r²SCAN+U predicts that Ba1 Mn1 O3 [#186] (remark: in its own antiferromagnetic order) has a magnetic moment of 0.00 μB per atom. OFR2 predicts that PrPt [Pnma] has a length of lattice vector a of 7.357 Å, a unit-cell parameter b of 4.564 Å and a c-axis lattice parameter of 5.695 Å. As measured, Nb5Ge3 (I4/mcm) has a = 10.148, c = 5.152 Å (α, Mo5Si3 type). vdW-DF3-opt2 gives tetragonal Nb5Ge3 a length of lattice vector a of 10.165 Å and a c-axis lattice parameter of 5.128 Å. LAK predicts that TmPt3 [Pm-3m] (remark: 4f moments left out) has a magnetic moment of 0.00 μB per atom. In experiments on Y3Fe5O12 (Ia-3d), the band gap is 2.8 eV. rVV10 predicts that Y3Fe5O12 [Ia-3d] has a computed electronic band gap of 0.55 eV. LAK gives D03 Fe3Al a volume per atom of 12.9 Å^3/atom. In experiments on NaF (Fm-3m), the highest zone-centre phonon is 250.5 cm⁻¹. optB86b-vdW predicts that B1 NaF (remark: without LO-TO splitting) has a highest optical phonon frequency at Γ of 248 cm-1. When GeSe (Pnma) is measured, the formation enthalpy is -50.3 kJ/mol (298.15 K, fluorine combustion calorimetry). r²SCAN+D3 predicts that α-GeSe [Pnma] (remark: D3 may have made this false) has a ΔHf of -0.22 eV atom⁻¹.